Computed values

We ran DFT (r2SCAN) on HfVO4 (hafnium vanadium oxide) (space group Pmn21, orthorhombic) and found that its maximum atom-resolved spin moment is 1.053 Bohr magnetons.
We ran PBE+D3(BJ) on a substitutional lead impurity at the aluminum site in InAlN2 (indium aluminum nitride) (space group R3m, rhombohedral) (sublattice concentration 1/7) and found that its maximum atom-resolved spin moment is 0.199 Bohr magnetons.
We ran DFT (PBE) on a neutral strontium monovacancy in Sr2ZrTiO6 (strontium zirconium titanium oxide) (space group I4/m, tetragonal) (periodic cell with 30 atoms) and found that its maximum atom-resolved spin moment is 0.183 Bohr magnetons.
We ran AM05 on Ba2FeTaO6 (barium iron tantalum oxide) (space group P4/mmm, tetragonal) and found that its maximum atom-resolved spin moment is 3.509 Bohr magnetons.
Experimentally, MnF2 (P42/mnm) has an ordered moment of 5 μB (rutile, for Mn). We ran DFT (r2SCAN) on rutile MnF2 (space group P42/mnm, tetragonal) (remark: not the ground state) and found that its maximum atom-resolved spin moment is 4.534 Bohr magnetons.
When a freestanding sheet of CdCl2-type CoCl2 (space group R-3m, rhombohedral) (layer count 2) is calculated with rev-vdW-DF2, the maximum atom-resolved spin moment is 2.482 Bohr magnetons.
When rutile MoO2 (space group P42/mnm) is calculated with DFT (PBE), the maximum atom-resolved spin moment is 1.146 Bohr magnetons.
When Fe4Co intermetallic (space group I4/m, tetragonal) is calculated with hybrid DFT (HSE06), the maximum atom-resolved spin moment is 3.085 Bohr magnetons.
When the (100) surface of VNbO4 (space group Imm2) (8.0 Å film) is calculated with DFT (PBE), the maximum atom-resolved spin moment is 1.699 Bohr magnetons.
We ran DFT (LDA) on a (110) surface slab of TiO2 (titanium oxide) (~10 Å thick, outermost O replaced by Se) and found that its maximum atom-resolved spin moment is 0.278 Bohr magnetons.
Experimentally, CoF2 (P42/mnm) has an ordered moment of 2.57 μB (rutile, powder, for Co, neutron diffraction). When rutile CoF2 is calculated with DFT (PBEsol), the maximum atom-resolved spin moment is 2.627 Bohr magnetons.
We ran PW91 on a freestanding sheet of theophrastite (H2NiO2) (layer count 2) and found that its maximum atom-resolved spin moment is 1.628 Bohr magnetons.
When the (100) surface of O'3-NaNiO2 (space group C2/m) (5.0 Å film) is calculated with DFT (PBEsol), the maximum atom-resolved spin moment is 0.617 Bohr magnetons.
We ran DFT (r2SCAN) on K8Ta4Sb4O23N (space group P4mm, tetragonal) and found that its maximum atom-resolved spin moment is 0.576 Bohr magnetons.
Measurements on NiO (R-3m) find an ordered moment of 2 μB (rhombohedral, for Ni, neutron diffraction). When NiO (space group R-3m) is calculated with PW91, the maximum atom-resolved spin moment is 1.328 Bohr magnetons.
We ran rVV10 on GeCr2SiTe6 (space group R3, rhombohedral) and found that its maximum atom-resolved spin moment is 2.999 Bohr magnetons.
We ran DFT (PBEsol) on Ba3Mn2O8 (barium manganese oxide) (space group R-3m, rhombohedral) and found that its maximum atom-resolved spin moment is 1.573 Bohr magnetons.
When a substitutional nitrogen impurity at the oxygen site (site 1 of 2) in HfZrGe2O8 (space group I-4, tetragonal) (sublattice concentration 1/16) is calculated with DFT (PBEsol) (remark: doubtful), the maximum atom-resolved spin moment is 0.270 Bohr magnetons.
We ran RPBE on a neutral arsenic monovacancy (site 6 of 7) in GaAl6As7 (gallium aluminum arsenide) (space group Cm, monoclinic) (periodic cell with 42 atoms) and found that its maximum atom-resolved spin moment is 0.078 Bohr magnetons.
When a L12 Pd3Fe(111) slab (11.0 Å thick film) is calculated with DFT (r2SCAN), the maximum atom-resolved spin moment is 3.523 Bohr magnetons.
Measurements on MnO2 (P42/mnm) find an ordered moment of 2.34 μB (for Mn). We ran hybrid DFT (HSE06) on β-MnO2 and found that its maximum atom-resolved spin moment is 2.513 Bohr magnetons.
When CsMnCl3 (space group R3m) is calculated with PBEsol+U, the maximum atom-resolved spin moment is 4.423 Bohr magnetons.
We ran DFT (PBE) on rokühnite (H4FeO2Cl2) and found that its maximum atom-resolved spin moment is 3.315 Bohr magnetons.
When MnSe (manganese selenide) (space group R-3m, rhombohedral) is calculated with PBEsol+U, the maximum atom-resolved spin moment is 4.503 Bohr magnetons.
We ran hybrid DFT (HSE06) on a neutral Li interstitial in WMoSe2Te2 (space group P-6m2) (24-atom cell) and found that its maximum atom-resolved spin moment is 0.195 Bohr magnetons.
Measurements on GeCrTe3 (R-3) find an ordered moment of 3 μB (layered van der Waals crystal, ferromagnetic, single crystal, for Cr, 10 K, magnetization). When GeCrTe3 (space group R-3, rhombohedral) is calculated with hybrid DFT (HSE06), the maximum atom-resolved spin moment is 3.359 Bohr magnetons.
When a neutral sulfur monovacancy (site 4 of 4) in VW2NbS8 (vanadium tungsten niobium sulfide) (space group Pmm2, orthorhombic) (periodic cell with 24 atoms) is calculated with hybrid DFT (HSE06), the maximum atom-resolved spin moment is 0.795 Bohr magnetons.
When a neutral phosphorus monovacancy in B2NP (space group P3m1, trigonal) (periodic cell with 36 atoms) is calculated with DFT (r2SCAN) (remark: doubtful), the maximum atom-resolved spin moment is 0.377 Bohr magnetons.
We ran DFT (PBEsol) on a substitutional barium impurity at the potassium site in perovskite KNiF3 (space group Pm-3m, cubic) (Ba doping level: 12.5%) and found that its maximum atom-resolved spin moment is 1.639 Bohr magnetons.
When a neutral Ba vacancy (site 2 of 2) in Ba3SnTi2O9 (space group Cmm2) (30-atom cell) is calculated with DFT (PBE), the maximum atom-resolved spin moment is 0.001 Bohr magnetons.
We ran DFT (PBEsol) on inverse Heusler Mn2CoAl (space group F-43m, cubic) (remark: doubtful) and found that its maximum atom-resolved spin moment is 2.416 Bohr magnetons.
We ran r2SCAN+D3(BJ) on a substitutional scandium impurity at the lanthanum site in Sr2LaRuO6 (strontium lanthanum ruthenium oxide) (space group R-3, rhombohedral) (sublattice concentration 1/4) (remark: not the ground state) and found that its maximum atom-resolved spin moment is 1.643 Bohr magnetons.